DFT results

Experiment gives MgO3Zn2 (alloy, P63mc) a band gap of 3.99 eV (film, optical transmission). Calculations on a Cu_{Zn} center (site 1 of 2) in MgO3Zn2 (No. 156) (site fraction 1/8) with DFT-PBEsol yield a computed widest gap in the density of states around E_F of 0.469 eV and a computed HOMO-LUMO energy gap ΔE_HL of 0.000 eV.
With DFT-PBEsol, we obtain for inverse spinel Cd2SnO4 (Imma) a computed widest gap in the density of states around E_F of 0.230 eV and a computed HOMO-LUMO energy gap ΔE_HL of 0.230 eV.
With PBE+D3(BJ), we obtain for a neutral V_{Bi} center (site 2 of 3) in Bi3SbSeTe5 (No. 1) (30 atoms/cell) a computed widest gap in the density of states around E_F of 0.373 eV and a computed HOMO-LUMO energy gap ΔE_HL of 0.000 eV.
Calculations on Si7Sn (No. 25) with DFT-PBEsol yield a computed widest gap in the density of states around E_F of 0.202 eV and a computed HOMO-LUMO energy gap ΔE_HL of 0.202 eV.